Computed values

SevenNet-l3i5 (machine-learned potential) run on In6PtGe2O9 [Fm-3m], +1% biaxial strain in the (001) plane finished: volume = 15 Å³ per atom; vs expt.: unstrained In6PtGe2O9 (Fm-3m): volume = 14.14 Å³/atom (293 K, diffraction)
PBE+D3(BJ) run on Cd₂SeTe [P3m1, trigonal], +0.8% isotropic strain within the (0001) plane finished: volume = 32 Å³ per atom
SevenNet-0 (machine-learned potential) run on Pb₃ZrPtO₇ [I4mm, tetragonal] finished: volume = 15 Å³ per atom
PET-MAD-S 1.6 (machine-learned potential) run on AuAgSn2 [P-3m1] finished: volume = 23 Å³ per atom
PBEsol run on ScAlN2 [C2/m], +2% biaxial strain in the (001) plane finished: volume = 10 Å³ per atom
PBE run on CsNbWO₆ [Imma, orthorhombic], +1.5% isotropic strain within the (100) plane finished: volume = 16 Å³ per atom
PBE run on antimony [Fm3̄m, cubic] finished: volume = 27 Å³ per atom; vs expt.: volume = 24.49 Å³/atom (diffraction)
r2SCAN run on TaGe [F4̄3m, cubic] finished: volume = 25 Å³ per atom
PBE run on Er₂CoAl₃ [P6₃/mmc, hexagonal] finished: volume = 18 Å³ per atom
r2SCAN run on AlGaN₂ [P4/mmm, tetragonal], -0.5% [110] uniaxial strain finished: volume = 9 Å³ per atom
LDA run on NiCu [C2/m, monoclinic], +2.4% [010] uniaxial strain finished: volume = 11 Å³ per atom
PBE run on MgZn₇O₈ [P3m1, trigonal] finished: volume = 12 Å³ per atom